At the HSE06 level, Zn2SnGeP4 in I-4 shows a calculated Eg (direct) of 2.06 eV and a calculated energy gap including spin-orbit interaction of 1.87 eV. At the HSE06 level, the rubidium niobium fluoride Rb2NbF6 in P-3m1 shows a calculated Eg (direct) of 2.44 eV and a calculated energy gap including spin-orbit interaction of 2.37 eV. At the HSE06 level, rocksalt SrTe shows a calculated Eg (direct) of 3.27 eV and a calculated energy gap including spin-orbit interaction of 2.15 eV. Experimentally, it has a smallest direct gap of 3.6 eV (optical spectroscopy). According to HSE06, the barium magnesium telluride BaMgTe2 in Pnma has a calculated Eg (direct) of 1.95 eV. At the HSE06 level, La2Zn2O5 in C2/c shows a calculated Eg (direct) of 4.09 eV and a calculated energy gap including spin-orbit interaction of 4.09 eV. At the HSE06 level, Li2BaSiS4 in I-42m shows a calculated Eg (direct) of 3.71 eV and a calculated energy gap including spin-orbit interaction of 3.71 eV. According to HSE06, LiVP4O12·6H2O in C2/c has a calculated Eg (direct) of 4.21 eV. At the HSE06 level, Sb4Te3Se3 in Cm shows a calculated Eg (direct) of 0.32 eV and a calculated energy gap including spin-orbit interaction of 0.05 eV. In the lab, Sb2Se1.5Te1.5 (alloy) shows an optical gap of 0.09 eV (optical properties). At the HSE06 level, LaMoO5 in P21/c shows a calculated Eg (direct) of 3.81 eV and a calculated energy gap including spin-orbit interaction of 3.73 eV. According to HSE06, romarchite (SnO) has a calculated Eg (direct) of 2.58 eV and a calculated energy gap including spin-orbit interaction of 0.27 eV. When it is measured, the smallest direct gap is 2.27 eV and the band gap is 0.7 eV. At the r2SCANh level, V3MoO6 in R3 shows a calculated Eg (direct) of 1.21 eV, a crystallographic density Dx of 5.52 g/cc and a decomposition energy (negative if stable) of 18 meV per atom. According to r2SCAN+U, the lithium vanadium oxide Li2VO3 in Cmcm has a calculated Eg (direct) of 1.31 eV. According to HSE06, the strontium copper sulfide SrCu2S2 in P-3m1 has a calculated Eg (direct) of 2.17 eV, a calculated energy gap including spin-orbit interaction of 2.16 eV, a crystallographic density Dx of 4.90 g/cc and a decomposition energy (negative if stable) of 13 meV per atom. According to HSE06, In4SeS5 in Imma has a calculated Eg (direct) of 1.45 eV and a calculated energy gap including spin-orbit interaction of 1.35 eV. At the HSE06 level, AgAsTeO6 in P-31c shows a calculated Eg (direct) of 2.11 eV. According to HSE06, Cu2CdSiTe3Se in Cm has a calculated Eg (direct) of 1.27 eV. According to HSE06, Zn3BeSe4 in P-43m has a calculated Eg (direct) of 2.93 eV, a calculated energy gap including spin-orbit interaction of 2.79 eV, a crystallographic density Dx of 5.03 g/cc and a decomposition energy (negative if stable) of 21 meV per atom. According to HSE06, the barium vanadium oxide Ba2V2O7 in P-1 has a calculated Eg (direct) of 5.17 eV and a calculated energy gap including spin-orbit interaction of 5.15 eV. Experimentally, Ba2V2O7 (P-1) has a band gap of 3.09 eV (powder, UV-visible absorption edge). According to HSEsol, Ba2MgTeO6 in Fm-3m has a calculated Eg (direct) of 4.29 eV, a crystallographic density Dx of 6.66 g/cc and a decomposition energy (negative if stable) of -82 meV per atom. According to HSE06, the aluminum germanide Al6Ge5 in R-3c has a calculated Eg (direct) of 1.12 eV and a calculated energy gap including spin-orbit interaction of 0.78 eV. According to HSE06, α-PbO in P4/nmm has a calculated Eg (direct) of 3.21 eV and a calculated energy gap including spin-orbit interaction of 1.91 eV. Experimentally, it has a smallest direct gap of 2.84 eV (300 K, optical absorption) and a band gap of 1.9 eV (tetragonal, indirect). According to HSE06, Rb3OCl in Pnma has a calculated Eg (direct) of 2.80 eV. At the HSE06 level, the lutetium tungsten oxide Lu6WO12 in R-3 shows a calculated Eg (direct) of 4.42 eV and a calculated energy gap including spin-orbit interaction of 4.24 eV. At the HSE06 level, AgCuHgSiSe4 in I-4 shows a calculated Eg (direct) of 0.91 eV, a calculated energy gap including spin-orbit interaction of 0.84 eV, a crystallographic density Dx of 6.11 g/cc and a decomposition energy (negative if stable) of 6 meV per atom.